Calculated properties

crystal  symmetry  system  theory  remark  result  observed
Ba2HgZnO4  P4/mmm  +1% biaxial strain in the (001) plane  PBE+D3  -  energy relative to the unstrained structure 1.946 meV/atom; mean in-plane stress σ∥ (positive = tensile) 1.585 GPa  -
CaPbF4  R-3m  +2% biaxial strain in the (0001) plane  DFT (PBEsol)  -  energy relative to the unstrained structure 3.207 meV/atom; mean in-plane stress σ∥ (positive = tensile) 2.011 GPa  -
cubic SrF2  Fm-3m  -  DFT-LDA  -  arithmetic mean of the Voigt and Reuss shear moduli 37.52 GPa; E_Hill 98.27 GPa; elastic tensor component C11 140.1 GPa; elastic tensor component C12 58.92 GPa; elastic tensor component C44 35.61 GPa  shear modulus 34.5 GPa, Young's modulus 88 GPa (298 K), C11 128.2 GPa (fluorite, single crystal, 77 K, ultrasonic), C12 43.1 GPa (CaF2 type, single crystal, 298 K), C44 31.8 GPa (single crystal)
cobalt chloride  P3̄m1, trigonal  -  vdW-DF-cx  without LO-TO splitting  highest phonon wavenumber at q = 0 (without LO–TO splitting) 268 1/cm  -
fcc gold  -  -  PBE+rVV10L  -  N(E) within ~0.2 eV of EF 0.290 states/eV per atom; average band velocity magnitude at EF 13.25 10⁵ m/s; arithmetic mean of the Voigt and Reuss shear moduli 21.16 GPa; E_Hill 60.67 GPa; elastic tensor component C11 168.4 GPa; elastic tensor component C12 144.7 GPa  shear modulus 28.5 GPa (polycrystal, hard drawn), Young's modulus 80 GPa, C11 186 GPa (single crystal, 298 K, adiabatic), C12 163.8 GPa (fcc, single crystal, 298 K)
Ga₂Pt  I4/mcm, tetragonal  -  DFT (PBEsol)  -  N(E) within ~0.2 eV of EF 0.393 states/eV per atom  -
LaRuSi  P4/nmm, tetragonal  -4.5% biaxial strain in (001), no Poisson relaxation  SevenNet-0 (machine-learned potential)  -  energy relative to the unstrained structure 54.14 meV/atom; mean in-plane stress σ∥ (positive = tensile) -9.736 GPa  -
PdPtSi  P6̄2m, hexagonal  -0.5% (0001) biaxial strain  DFT (PBE)  -  N(E) within ~0.2 eV of EF 0.191 states/eV per atom; energy relative to the unstrained structure 0.431 meV/atom; mean in-plane stress σ∥ (positive = tensile) -0.998 GPa  -
LuNbO₈Si₂  I4̄m2, tetragonal  +1.5% (001) biaxial strain  DFT (PBEsol)  -  energy relative to the unstrained structure 5.290 meV/atom; mean in-plane stress σ∥ (positive = tensile) 5.462 GPa  -
FeInNP  Pmm2, orthorhombic  +3% (001) biaxial strain  WC  -  N(E) within ~0.2 eV of EF 0.626 states/eV per atom; average band velocity magnitude at EF 3.387 10⁵ m/s  -
InGa3Al4N8  Cm  +1% uniaxial strain along [001]  DFT (PBEsol)  -  calculated Eg^dir 2.010 eV  -
CuIn₂LiSe₄  I4̄, tetragonal  -1.5% biaxial strain in (001), no Poisson relaxation  DFT (PBEsol)  -  calculated Eg^dir 0.501 eV  unstrained CuIn2LiSe4 (alloy, I-42d): band gap 1.5 eV
As₂Br₃Ca₆Cl₃  P4̄m2, tetragonal  -  SevenNet-0 (machine-learned potential)  -  energy relative to the Pmmm ordering -2.653 meV/atom  -
In₂N₇Sc₅  I4/mmm, tetragonal  +1% (110) biaxial strain  DFT (PBE)  -  calculated band-gap energy 0.26 eV  -
GeSiTi₂  P2/m, monoclinic  -3.6% [100] uniaxial strain  DFT (PBEsol)  -  N(E) within ~0.2 eV of EF 0.538 states/eV per atom; energy relative to the unstrained structure 10.81 meV/atom; uniaxial tensile stress (negative in compression) -6.447 GPa  -
Ge  -  sheet  r2SCAN meta-GGA  doubtful  N(E) within ~0.2 eV of EF 0.105 states/eV per atom  -